First-principles data

Within HISS, a neutral O vacancy (site 1 of 6) in In2CrMnO6 in P1 (30-atom cell) is found to have a theoretical widest gap in the density of states around EF of 1.348 eV, a theoretical ε(lowest unoccupied) − ε(highest occupied) of 1.348 eV, a total magnetic moment per cell of 21 μ_B and a largest on-site spin moment of 4.118 μ_B.
Experiment gives InAs (wurtzite, P63mc) a band gap of 0.44 eV (nanostructure, 300 K, polarized photocurrent spectroscopy). Within HSE06 hybrid DFT, a Si-on-In substitution (SiIn) in wurtzite indium arsenide (on 1 of 18 sublattice sites) is found to have a theoretical widest gap in the density of states around EF of 0.316 eV and a theoretical ε(lowest unoccupied) − ε(highest occupied) of 0.000 eV.
Within DD-r2SCANH, a neutral Sc vacancy defect (VSc) in GaInScN₃ in C2/m (24-atom host supercell) is found to have a theoretical widest gap in the density of states around EF of 1.170 eV, a theoretical ε(lowest unoccupied) − ε(highest occupied) of 0.000 eV, a total magnetic moment per cell of 3 μ_B and a largest on-site spin moment of 0.645 μ_B.
Ga3Al5As8 in Cm was studied in DD-PBE0+SOC, where its theoretical widest gap in the density of states around EF equals 1.601 eV and its theoretical ε(lowest unoccupied) − ε(highest occupied) equals 1.601 eV.
A neutral Cu interstitial in SrCaCu2F8 in I-4 (24-atom cell) was studied in HSE06 hybrid DFT, where its theoretical widest gap in the density of states around EF equals 2.056 eV, its theoretical ε(lowest unoccupied) − ε(highest occupied) equals 0.167 eV, its total magnetic moment per cell equals 3 μ_B and its largest on-site spin moment equals 0.834 μ_B.
As measured, undoped CuAlSe2 (chalcopyrite, I-42d) has a band gap of 2.7 eV (direct). Within DD-RSH-CAM, a Ru-on-Cu substitution (RuCu) in chalcopyrite copper aluminum diselenide (on 1 of 8 sublattice sites) is found to have a theoretical widest gap in the density of states around EF of 2.385 eV, a theoretical ε(lowest unoccupied) − ε(highest occupied) of 2.385 eV, a total magnetic moment per cell of 3 μ_B and a largest on-site spin moment of 2.229 μ_B.
Within OFR2, CdSr₂O₃ in Imm2 is found to have a theoretical widest gap in the density of states around EF of 1.664 eV and a theoretical ε(lowest unoccupied) − ε(highest occupied) of 1.664 eV.
Within DD-r2SCANH, a neutral Hg vacancy defect (VHg) in ZnHgCd₂S₄ in P1 (32-atom host supercell) (remark: doubtful: the moment doesn't fit the electron count, so bands are partly filled on this k-mesh) is found to have a theoretical widest gap in the density of states around EF of 1.647 eV, a theoretical ε(lowest unoccupied) − ε(highest occupied) of 0.000 eV, a total magnetic moment per cell of 1 μ_B and a largest on-site spin moment of 0.212 μ_B.